Simulation summary

## CuSc0.1Ga0.9O2 (R-3m), random alloy
r²SCAN results
volume per atom: 11.1 Å³ per atom

## double perovskite CaO6Sr2Te
r²SCAN results
volume per atom: 13.9 Å³ per atom
experiment: volume 13.91 Å³/atom (diffraction)

## cadmium gallium tin arsenide CdGa2SnAs4 (I-42m)
r2SCAN+rVV10 results
volume per atom: 25.1 Å³ per atom

## Sr0.381Ba0.619TiO3 (Pm-3m), random solid solution
r²SCAN results
remark: The cell didn't keep the structure that is given, since the atoms of one kind of site moved 0.11 Å together, so its values are those of a distorted form
volume per atom: 12.6 Å³ per atom

## ClNbO8Pb2Se2 (P2_1)
r²SCAN results
volume per atom: 16.8 Å³ per atom
experiment: volume 16.40 Å³/atom (293 K, diffraction)

## arsenopyrite-type RuSbTe
r²SCAN results
volume per atom: 22.3 Å³ per atom

## magnesium cadmium oxide Mg2CdO3 (P-3m1)
r²SCAN results
volume per atom: 10.5 Å³ per atom

## lanthanum gold oxide LaAuO3 (Pbcm)
r²SCAN results
volume per atom: 15.1 Å³ per atom
experiment: volume 15.02 Å³/atom (diffraction)

## BGa7N8 (Cm)
r²SCAN results
volume per atom: 10.6 Å³ per atom

## PdO2 (P-3m1)
r2SCAN+rVV10 results
volume per atom: 11.1 Å³ per atom

## koechlinite (Bi2MoO6)
r²SCAN results
volume per atom: 13.9 Å³ per atom
experiment: volume 13.62 Å³/atom (diffraction)

## ZrGe0.25Si0.75O4 (I4_1/a), random solid solution
r²SCAN results
volume per atom: 10.0 Å³ per atom

## Mg0.625Zn0.375SiP2 (I-42d), random alloy
r²SCAN results
volume per atom: 20.1 Å³ per atom

## CoTa2O6 (cobalt tantalate) (P4_2/mnm)
r2SCAN+U results
volume per atom: 11.5 Å³ per atom
experiment: volume 11.43 Å³/atom (diffraction)

## BaSi0.375Ge0.625O3 (P2_12_12_1), random solid solution
r²SCAN results
volume per atom: 16.7 Å³ per atom

## Ba-Ca-Ni-Zn compound BaCaNiZn (R3m)
r2SCAN+rVV10 results
volume per atom: 30.2 Å³ per atom